DFT results

Al4NiCuRh6 (I4/mmm, No. 139) was studied in DFT-HSE06, where its net spin moment equals 0.15 μB per atom.

In2TeS (Pmn2_1, No. 31) (-1.2% axial strain in the [001] direction) was studied in DFT-HSE06, where its theoretical E_g (direct) equals 1.735 eV.

BaCa3Sn8 (R32) was studied in PET-MAD-S 1.6 (machine-learned potential) (remark: without LO-TO splitting), where its highest optical phonon frequency at Γ equals 181 cm^-1.

InZr4B2S (P-6m2, No. 187) was studied in DFT-HSE06 (remark: doubtful: it includes the strain energy of another functional's geometry), where its formation energy equals -0.96 eV atom⁻¹.

Ag2ZrLaSb2 (P-3m1, No. 164) was studied in DFT-r2SCAN, where its density ρ equals 7.978 g/cm3, its ⟨d_NN⟩ equals 2.881 Å, its length of lattice vector a equals 4.660 Å, its lattice parameter c equals 7.631 Å and its average distance from the Ag site to its 7 nearest neighbors equals 2.933 Å.

In the lab, InTaO4 (P2/c) shows a volume of 11.98 Å³/atom (diffraction). Within DFT-r2SCAN, InTaO4 (Cmmm) is found to have a V/N of 12.4 Å³ per atom.

SrBa (Pm-3m, No. 221) was studied in DFT-PBEsol, where its λ_ep equals 0.187 and its electron mean free path λ (300 K) equals 14.16 nm.

Within RS-DDH, CsAuCdSe2 (Cmme) is found to have a theoretical bandgap of 3.09 eV.

Within DFT-r2SCAN, Nb5ZrN6 (P-6m2, No. 187) is found to have a V/N of 10.9 Å³ per atom.

RuGe (R-3m) was studied in AM05, where its V/N equals 15.7 Å³ per atom.

Cu2SrBaAs2 (P-3m1, No. 164) was studied in MACE-MPA-0 (machine-learned potential), where its shear modulus (VRH average) equals 35.34 GPa, its modulus of elasticity (Hill average) equals 85.86 GPa, its C11 equals 110.9 GPa, its C12 equals 27.46 GPa, its C13 equals 26.27 GPa and its C33 equals 76.38 GPa.

PtSn2S4Se2 (C2/m, No. 12) was studied in r2SCAN+D3(BJ), where its V/N equals 22.8 Å³ per atom.